Calculated properties

According to SevenNet-l3i5 (machine-learned potential), La₂Y₄Au₄ZnAgIn₆ (Imm2, No. 44) has an atomic volume of 24 Å3/atom.
According to DFT-PBEsol, Cr₂W₅ (C2/m, No. 12) has an atomic volume of 15 Å3/atom.
At the rVV10 level, C₁₄H₁₂Cl₆Si₂ (P-1, No. 2) (remark: doubtful: the cell isn't fully relaxed) shows an atomic volume of 13 Å3/atom. Experimentally, it has a volume of 13.78 Å³/atom (293 K, diffraction).
At the DFT-r2SCAN level, Zr₄NiGe (P4/mcc, No. 124) (under 6 GPa) shows an atomic volume of 18 Å3/atom.
According to DFT-PBEsol, CoPtNi4 (C2/m) has an atomic volume of 11 Å3/atom.
At the DFT-r2SCAN level, LuCuO₂ (R-3m, No. 166) shows an atomic volume of 14 Å3/atom.
At the rev-vdW-DF2 level, VMoS₂Se₂ (R3m, No. 160) ((0001)-plane biaxial strain: -0.8%) shows an atomic volume of 19 Å3/atom.
According to DFT-r2SCAN, Sc₉Al₃O₂ (P-3m1, No. 164) (-3.6% [11-20] uniaxial strain) has an atomic volume of 18 Å3/atom.
At the SCAN level, InGaAl3P5 (R3m) shows an atomic volume of 21 Å3/atom.
According to optB88-vdW, NaScSSe (R3m, No. 160) has an atomic volume of 22 Å3/atom.
At the HSE06+D3 level, TiBr2Cl (Amm2) (+1% biaxial strain in the (100) plane) shows an atomic volume of 29 Å3/atom.
According to SevenNet-0+D3(BJ) (machine-learned potential), C6H6N4O2 (P-1) has an atomic volume of 9 Å3/atom. Experiment gives it a volume of 9.31 Å³/atom (153 K, diffraction).